Calculated properties

According to SCAN, cubic Rb<sub>2</sub>Se (at 1 gigapascals) has a cell volume per atom of 40.6 Å³ per atom. In the lab, Rb2Se (Fm-3m) at ambient pressure shows a volume of 42.97 Å³/atom (diffraction).
At the GGA-PBEsol level, hcp In shows a cell volume per atom of 25.8 Å³ per atom. Experiment gives In (I4/mmm) a volume of 26.14 Å³/atom (diffraction).
At the GGA-PBEsol level, Pb<sub>2</sub>TiRuO<sub>6</sub> (P4/mmm, tetragonal) shows a cell volume per atom of 12.0 Å³ per atom.
At the PBE+D3(BJ) level, W2Re2S7Se (P3m1) shows a cell volume per atom of 17.4 Å³ per atom.
According to PET-MAD-S 1.6 (machine-learned potential), Hf<sub>3</sub>Nb<sub>2</sub>WN<sub>6</sub> (Cmmm, orthorhombic) (at 20 gigapascals) has a cell volume per atom of 10.3 Å³ per atom.
At the PET-MAD-S 1.6 (machine-learned potential) level, Ba<sub>3</sub>ZrTi<sub>2</sub>O<sub>9</sub> (P4/mmm, tetragonal) shows a cell volume per atom of 13.5 Å³ per atom.
According to GGA-PBEsol, PbNbO<sub>3</sub> (Pm-3m, cubic) has a cell volume per atom of 13.2 Å³ per atom.
According to MACE-MPA-0 (machine-learned potential), Pb<sub>3</sub>Zn<sub>2</sub>S<sub>4</sub>Se (R3m, rhombohedral) has a cell volume per atom of 25.9 Å³ per atom.